formula & symmetry & system & functional & remark & result & experiment \\
\hline
α-quartz-type CO₂ & - & at 10 gigapascals & PBEsol & doubtful & mean electron mass 1.06 m_e & - \\
CoNi₃AgCd₃ & P4mm, tetragonal & - & PBE & - & computed band gap 0.00 eV & - \\
stishovite (SiO₂) & P4₂/mnm, tetragonal & - & CHGNet 0.3.0 (machine-learned potential) & - & elastic constant C44 195.7 GPa; Poisson's ratio (Hill average) 0.214; longitudinal speed of sound in a polycrystal 9.902 km/s; transverse speed of sound in a polycrystal 5.972 km/s; elastic Debye temperature 981.4 K & C44 252 GPa (stishovite (rutile structure), 298 K), Poisson's ratio 0.217 (single crystal, Hill average of measured single-crystal constants), longitudinal speed of sound 11.9 km/s (stishovite), transverse speed of sound 7.16 km/s (stishovite, 300 K), Debye temperature 1183 K (single crystal, from elastic constants, mean sound speed from measured single-crystal elastic constants) \\
WS₂ & - & 2D slab, +1% in-plane biaxial strain & HSE06 & - & computed smallest direct gap 2.118 eV & - \\
Al₂B₃As₅ & R3m, rhombohedral & - & r2SCAN & - & computed smallest direct gap 0.915 eV & - \\
A-type Eu2O3 & P-3m1 & on the lattice of Pr2O3 & PBE & - & density of states within about 0.2 eV of the Fermi level 1.572 states/eV per atom; spin polarisation near the Fermi level 100 %; largest spin moment on one atom 6.117 μB & - \\
AgIn & P4/mmm, tetragonal & biaxial ε_∥ = +3%, (110) plane & r2SCAN & - & volume 20.9 Å³/atom & - \\
ZrSnS4 & - & sheet & PBEsol & - & computed smallest direct gap 0.845 eV & - \\
FePdNi₆ & P4/mmm, tetragonal & biaxial ε_∥ = +1.5%, (001) plane & PBEsol & doubtful & net moment 0.84 μB/atom & - \\
Hf2TiS6 & P-3m1 & +0.8% biaxial strain in the (0001) plane & PBE+D3(BJ) & doubtful: the gap is so narrow that the bands may be inverted & hole mass (harmonic mean over directions) 0.590 m_e & - \\
AuInI₄ & R3̄m, rhombohedral & - & optB88-vdW & - & energy of formation -0.57 eV/atom & - \\
K₃RbSeO₄ & R3m, rhombohedral & - & PBE & - & energy of formation -1.15 eV/atom & - \\